Computed values

cubic Fe3Ge (Fm-3m) by r2SCAN => net magnetic moment 1.71 μB/atom; vs expt.: saturation moment per atom = 1.323 μB (saturation magnetisation)
cubic CoFe (Pm-3m) by PBE => net magnetic moment 2.22 μB/atom; vs expt.: saturation moment per atom = 2.5 μB (ordered CsCl type, 298 K, atomically ordered, approximate value)
tetragonal LaLuAl2O6 (I-42m), at 3 GPa by HSE06@PBE => theoretical band gap 5.65 eV
orthorhombic ordered In0.5Ga0.5Sb (Ima2) by PBEsol => volume 31.6 Å³/atom
Ga4C (P-43m), at 6 GPa by LDA => volume 14.2 Å³/atom
rhombohedral MgGeN2 (R3m) by PET-OMAD-S (machine-learned potential) => volume 12.0 Å³/atom
tetragonal TiZr2O6 (I4/mmm) by SevenNet-l3i5 (machine-learned potential) => volume 10.8 Å³/atom
delafossite AgInO2 by PBEsol => formation energy -1.11 eV/atom
trigonal SnCSi2O8 (P3) by PBE => formation energy -1.95 eV/atom
cubic Li2AgSn (F-43m) by r2SCAN => lowest optical phonon at the zone centre (negative if imaginary) 120.8 cm⁻¹
ZrGeSiO6 (P2) by PBE => mean electron effective mass 0.79 m_e
tetragonal MgFeTe2 (P-4m2) by PBEsol (remark: not the ground state) => density 4.622 g/cm³, mean distance to the nearest neighbour 2.653 Å, lattice constant a 4.403 Å, lattice constant c 6.216 Å, mean distance from the Fe site to its 4 nearest neighbours 2.608 Å
InSe, sheet by RPBE => ionization energy 5.84 eV
tetragonal Cd2HgTe3 (I-4m2), -2.4% biaxial strain in the (001) plane, other dimensions held by Stillinger-Weber (force field) => lowest optical phonon at the zone centre (negative if imaginary) 51.93 cm⁻¹
SiGe2N4 (I-42d) by PBEsol => lattice constant a 6.731 Å, lattice constant c 6.613 Å, density 5.085 g/cm³, mean distance to the nearest neighbour 1.773 Å, shortest distance from N to its first shell of neighbours 1.744 Å, longest distance from N to its first shell of neighbours 1.849 Å
MoSi2-type Hf2Cu by r2SCAN => density of states within about 0.2 eV of the Fermi level 0.452 states/eV per atom, mean Fermi velocity 3.949 10⁵ m/s